DFT results

- WNbCSi (Pmm2): PBEsol density of states within about 0.2 eV of the Fermi level 0.442 states/eV per atom, mean Fermi velocity 4.132 10⁵ m/s, Drude plasma energy (mean over directions) 4.336 eV, resistivity times mean free path, ρλ (mean over directions) 13.60 10⁻¹⁶ Ω m²
- rocksalt TiC (Fm-3m): r²SCAN density of states within about 0.2 eV of the Fermi level 0.129 states/eV per atom, Drude plasma energy (mean over directions) 3.816 eV, resistivity times mean free path, ρλ (mean over directions) 23.28 10⁻¹⁶ Ω m²
- TiRh3 (Pm-3m): PBEsol density of states within about 0.2 eV of the Fermi level 0.868 states/eV per atom, mean Fermi velocity 4.206 10⁵ m/s, Drude plasma energy (mean over directions) 6.126 eV, resistivity times mean free path, ρλ (mean over directions) 6.913 10⁻¹⁶ Ω m²
- LaZn (Pm-3m): rSCAN density of states within about 0.2 eV of the Fermi level 1.006 states/eV per atom, mean Fermi velocity 4.092 10⁵ m/s
- hexagonal PtTe (P63/mmc): PBEsol (remark: doubtful) density of states within about 0.2 eV of the Fermi level 0.584 states/eV per atom, mean Fermi velocity 5.997 10⁵ m/s
- hexagonal TiB2: revPBE density of states within about 0.2 eV of the Fermi level 0.125 states/eV per atom
- cubic ReO3 (Pm-3m): LDA (remark: doubtful) density of states within about 0.2 eV of the Fermi level 0.210 states/eV per atom
- tetragonal TiMoGe4 (P4/mmm): WC density of states within about 0.2 eV of the Fermi level 0.384 states/eV per atom
- cubic LiRuAl2 (Fm-3m): PBEsol density of states within about 0.2 eV of the Fermi level 0.382 states/eV per atom, mean Fermi velocity 7.327 10⁵ m/s, shear modulus (Hill average) 65.14 GPa, Young's modulus (Hill average) 167.7 GPa, elastic constant C11 172.8 GPa, elastic constant C12 110.9 GPa
- Au (Fm-3m), at 1.5 GPa: MS2 density of states within about 0.2 eV of the Fermi level 0.279 states/eV per atom, mean Fermi velocity 13.56 10⁵ m/s
- trigonal AgCuSn2 (P-3m1): revPBE density of states within about 0.2 eV of the Fermi level 0.370 states/eV per atom, mean Fermi velocity 10.17 10⁵ m/s, shear modulus (Hill average) 21.40 GPa, Young's modulus (Hill average) 57.24 GPa, elastic constant C11 82.08 GPa, elastic constant C12 52.03 GPa
- cubic Mo3Cu (Pm-3m): PBE density of states within about 0.2 eV of the Fermi level 0.592 states/eV per atom, mean Fermi velocity 6.160 10⁵ m/s
- Ti2CS (P63/mmc): vdW-DF-cx density of states within about 0.2 eV of the Fermi level 0.253 states/eV per atom
- RuAl (Pm-3m), on the lattice of RuSi: PBEsol density of states within about 0.2 eV of the Fermi level 0.707 states/eV per atom, mean Fermi velocity 6.134 10⁵ m/s, Drude plasma energy (mean over directions) 8.308 eV, resistivity times mean free path, ρλ (mean over directions) 5.322 10⁻¹⁶ Ω m²
- tetragonal MoRuNiAl (P4mm): LDA density of states within about 0.2 eV of the Fermi level 0.725 states/eV per atom, mean Fermi velocity 3.733 10⁵ m/s
- AgCuGe2 (P-3m1), on the lattice of AgCuSn2: WC density of states within about 0.2 eV of the Fermi level 0.395 states/eV per atom, mean Fermi velocity 8.158 10⁵ m/s
- γ-MoC, at 2.5 GPa: r²SCAN density of states within about 0.2 eV of the Fermi level 0.185 states/eV per atom, mean Fermi velocity 5.943 10⁵ m/s
- fluorite-type PtGa2, under +3.38% shear between [110] and [001]: PBE+SOC density of states within about 0.2 eV of the Fermi level 0.380 states/eV per atom, mean Fermi velocity 9.984 10⁵ m/s
- white tin (Sn), at 1.5 GPa: r²SCAN density of states within about 0.2 eV of the Fermi level 0.434 states/eV per atom, mean Fermi velocity 13.50 10⁵ m/s
- fluorite-type CuAl2: PBEsol density of states within about 0.2 eV of the Fermi level 0.280 states/eV per atom, mean Fermi velocity 11.35 10⁵ m/s, Drude plasma energy (mean over directions) 8.050 eV, resistivity times mean free path, ρλ (mean over directions) 9.138 10⁻¹⁶ Ω m²
- tetragonal MoSiAs (P4/nmm): PBE density of states within about 0.2 eV of the Fermi level 0.602 states/eV per atom, shear modulus (Hill average) 83.58 GPa, Young's modulus (Hill average) 213.6 GPa, elastic constant C11 233.6 GPa, elastic constant C12 137.0 GPa, elastic constant C13 107.1 GPa
- ZrS (P4/nmm): GFN1-xTB (tight binding) density of states within about 0.2 eV of the Fermi level 3.601 states/eV per atom, mean Fermi velocity 0.799 10⁵ m/s
- fcc Ca (Fm-3m), -4.5% biaxial strain in the (001) plane: r²SCAN density of states within about 0.2 eV of the Fermi level 1.171 states/eV per atom, mean Fermi velocity 4.302 10⁵ m/s, Drude plasma energy (mean over directions) 4.498 eV, Drude plasma energy (in the basal plane) 4.521 eV, Drude plasma energy (along c) 4.451 eV, resistivity times mean free path, ρλ (mean over directions) 12.96 10⁻¹⁶ Ω m²
- tetragonal TaMo3 (P4/mmm), cell parameters taken from WMo3: r²SCAN (remark: doubtful) density of states within about 0.2 eV of the Fermi level 0.477 states/eV per atom, mean Fermi velocity 7.191 10⁵ m/s
- trigonal AgAu (P3m1): BLYP density of states within about 0.2 eV of the Fermi level 0.282 states/eV per atom
- fcc Ti: r²SCAN density of states within about 0.2 eV of the Fermi level 1.558 states/eV per atom, mean Fermi velocity 3.511 10⁵ m/s, Drude plasma energy (mean over directions) 5.646 eV, resistivity times mean free path, ρλ (mean over directions) 5.928 10⁻¹⁶ Ω m² [lab value: Ti (P63/mmc): plasma energy = 2.52 eV (Drude fit by eye to infrared optical constants)]
- B1 LaTe: PBEsol density of states within about 0.2 eV of the Fermi level 0.670 states/eV per atom, mean Fermi velocity 6.662 10⁵ m/s, shear modulus (Hill average) 23.51 GPa, Young's modulus (Hill average) 62.67 GPa, elastic constant C11 162.2 GPa, elastic constant C12 12.57 GPa
- L11 PtAg (R-3m): r²SCAN density of states within about 0.2 eV of the Fermi level 0.374 states/eV per atom, mean Fermi velocity 9.018 10⁵ m/s, Drude plasma energy (mean over directions) 7.181 eV, Drude plasma energy (in the basal plane) 7.876 eV, Drude plasma energy (along c) 5.532 eV, resistivity times mean free path, ρλ (mean over directions) 8.761 10⁻¹⁶ Ω m²
- tetragonal TaRu2Al (P4/mmm): PBEsol density of states within about 0.2 eV of the Fermi level 0.219 states/eV per atom, mean Fermi velocity 4.838 10⁵ m/s, shear modulus (Hill average) 128.6 GPa, Young's modulus (Hill average) 328.6 GPa, elastic constant C11 421.5 GPa, elastic constant C12 160.6 GPa
- A15 Mo3Ga: LDA density of states within about 0.2 eV of the Fermi level 0.432 states/eV per atom
- tetragonal Ge2SiC (P-4m2), [001] axis strained by -3%, remaining dimensions unchanged: r²SCAN density of states within about 0.2 eV of the Fermi level 0.038 states/eV per atom, energy relative to the unstrained cell 10.70 meV/atom, uniaxial stress, positive in tension -6.908 GPa
- fluorite-type AuAl2, at 5 GPa: PBEsol density of states within about 0.2 eV of the Fermi level 0.298 states/eV per atom, mean Fermi velocity 10.92 10⁵ m/s, Drude plasma energy (mean over directions) 7.697 eV, resistivity times mean free path, ρλ (mean over directions) 9.906 10⁻¹⁶ Ω m²